Calculated properties

Within r2SCAN+rVV10, a substitutional Cl impurity at the Se site (Cl(Se)) (next to 3 Cr and 1 Mn) in AgCr₄MnSe₈ (I4̄m2, #119) (1/16 substitution) is found to have a density of electronic states g(E) within roughly 0.4 eV on either side of the Fermi level of 0.195 states/eV per atom, a degree of spin polarisation around EF of 74.55 %, a net magnetic moment of the simulation cell (spin only) of 33 μ_B and a largest local magnetic moment (spin contribution) of 4.402 μ_B.
AgPb₈Pd (C222, #21) was studied in DFT (r2SCAN), where its density equals 10.89 g/cm³, its avg. NN distance rNN equals 2.908 angstrom, its cell length a equals 6.825 angstrom, its cell parameter along the b axis equals 12.15 angstrom, its unit-cell edge length c equals 6.881 angstrom and its average distance between Pd and its 8 nearest neighbours equals 2.901 angstrom.
Neutral P on the As site (P(As)) (site 2 of 2) in As₂Ga₆NP₃ (Pm, #6) (cell size N_atoms = 24) was studied in hybrid DFT (HSE06), where its computed largest energy gap near the Fermi level equals 0.255 eV and its computed energy gap between occupied and unoccupied states equals 0.255 eV.
The (112̄0) facet of Co₂MoRh (P3m1, #156) (5.3 Å thick film) was studied in DFT (r2SCAN), where its density of electronic states g(E) within roughly 0.2 eV on either side of the Fermi level equals 0.925 states/eV per atom, its degree of spin polarisation around EF equals -28.63 % and its largest local magnetic moment (spin contribution) equals 2.156 μ_B.
Within DFT (PBEsol), ordered AlP₀.₂₅As₀.₂₅Sb₀.₅ (P3m1, #156) is found to have an electron effective mass of 0.21 m₀.
A neutral Mn vacancy defect (Vac(Mn)) (12-fold site) in Mn₁₂Ti (C2/m, #12) (Ti-rich limit, 26-atom supercell) was studied in DFT (PBEsol), where its E_form equals 1.90 eV.
A substitutional P impurity at the Se site (P(Se)) (site 4 of 4) in MoNbS₂Se₂ (Pm, #6) (1/8 substitution) was studied in v2-sregTM, where its density of electronic states g(E) within roughly 0.4 eV on either side of the Fermi level equals 0.378 states/eV per atom.
A substitutional Ge impurity at the In site (Ge(In)) (site 3 of 3) in Ca₂GaIn₈ (Cmmm, #65) (1/24 substitution) was studied in DFT (PBEsol), where its density of electronic states g(E) within roughly 0.4 eV on either side of the Fermi level equals 0.446 states/eV per atom.
Within DFT (r2SCAN), a neutral C interstitial (Cᵢ) in CO₃Zr₈ (C2/m, #12) (cell size N_atoms = 36) is found to have a density of electronic states g(E) within roughly 0.4 eV on either side of the Fermi level of 0.479 states/eV per atom.
The (010) surface of La3Mn2N5 (Immm) (5.6 Å film) was studied in DFT (PBEsol) (remark: not the ground state), where its density of electronic states g(E) within roughly 0.2 eV on either side of the Fermi level equals 0.392 states/eV per atom, its degree of spin polarisation around EF equals -4.59 % and its largest local magnetic moment (spin contribution) equals 2.508 μ_B.
Within MACE-MPA-0 (machine-learned potential), CuGe₂SrZn (P4/nmm, #129) is found to have a bulk elastic modulus of 59 GPa.
SeTa₂ (P4/nmm, #129) was studied in DFT (r2SCAN), where its density of electronic states g(E) within roughly 0.4 eV on either side of the Fermi level equals 0.563 states/eV per atom.
Ga4Al3N7 (Cm) was studied in TM (remark: doubtful: it includes the strain energy of another functional's geometry), where its ΔHf equals -0.92 eV per atom.
A substitutional Se impurity at the As site (Se(As)) (site 1 of 2) in As₅In₈N₃ (I4̄m2, #119) (1/10 substitution) was studied in SOGGA, where its substitution energy equals -1.00 eV.
A substitutional Cd impurity at the In site (Cd(In)) in In₂LaPd₃ (P6₃/mmc, #194) (dopant: Cd, 6.25%) was studied in DFT (r2SCAN), where its density of electronic states g(E) within roughly 0.4 eV on either side of the Fermi level equals 0.486 states/eV per atom.
AgAl₆Ga₄Li₆Pd (P6̄2m, #189) was studied in hybrid DFT (HSE06), where its elastic constant C33 equals 105.5 GPa, its elastic constant C44 equals 17.09 GPa, its highest phonon frequency at q = 0 for the cell used in the calculation equals 372.4 cm⁻¹, its mixing energy relative to Li₃PdGa₂Al₃ and Li₃AgGa₂Al₃ in the P6̄2m structure equals 0.675 meV per atom, its νH equals 0.276 and its vL (polycrystal) equals 5.210 km s⁻¹.
Within optB88-vdW, a substitutional Nb impurity at the Pt site (Nb(Pt)) in Ba₄O₆Pt (R3̄c, #167) (1/4 substitution) (remark: doubtful: it includes the strain energy of another functional's geometry) is found to have a substitution energy of -6.06 eV.
Experimentally, In2O3 (Ia-3) has an electron affinity of 4.45 eV. The (112̄0) facet of indium sesquioxide (R3̄, #148) (8.3 Å thick film) was studied in DFT (PBEsol), where its conduction band minimum below the vacuum level equals 5.68 eV.
Within DFT (LDA), the (110) facet of AlMnPt₂ (P4/mmm, #123) (16.1 Å thick film) (remark: not the ground state) is found to have a computed electronic band gap of 0.00 eV.
A substitutional Pb impurity at the Pt site (Pb(Pt)) in CoPtTiW (Pmmm, #47) (1/8 substitution) was studied in r2SCAN+rVV10+SOC, where its density of electronic states g(E) within roughly 0.4 eV on either side of the Fermi level equals 0.785 states/eV per atom.
Within TPSS, Y2Sb4O8BrCl (I4/mmm) is found to have a harmonic average of the effective mass of holes over crystal directions of 0.723 m₀.
As measured, La4Ni3O8 (I4/mmm) has a = 3.963, c = 26.037 Å (15 K, neutron powder diffraction). La438 (I4/mmm, #139) was studied in DFT (r2SCAN), where its cell length a equals 3.949 angstrom and its unit-cell edge length c equals 26.23 angstrom.
Within PET-OMAD-S (machine-learned potential), neutral In on the Al site (In(Al)) (site 2 of 5) in ordered In₀.₁₂₅Al₀.₈₇₅P₀.₁₂₅As₀.₈₇₅ (Cm, #8) (vs. pure elements, 32 atoms/cell) is found to have an E_form of 0.63 eV.
Within DFT (r2SCAN), ordered Hf₁.₅Zr₀.₅TiN₂ (Cm, #8) is found to have a reflectance at 589 nm of 51.59 %, a refractive index at 589 nm of 2.867, an optical extinction coefficient at a wavelength of 589 nm of 2.956, a refractive index at 193 nm of 2.088 and an optical extinction coefficient at a wavelength of 193 nm of 1.552.